| formula | symmetry | lab value | functional | volume [Å³/atom] |
|---|---|---|---|---|
| Tl2Te3 (dithallium tritelluride) | Cc, No. 9 | volume 32.91 Å³/atom (diffraction) | LDA | 31.9 |
| IrGe (iridium germanide) | Pnma, No. 62 | volume 15.37 Å³/atom (diffraction) | revPBE | 16.2 |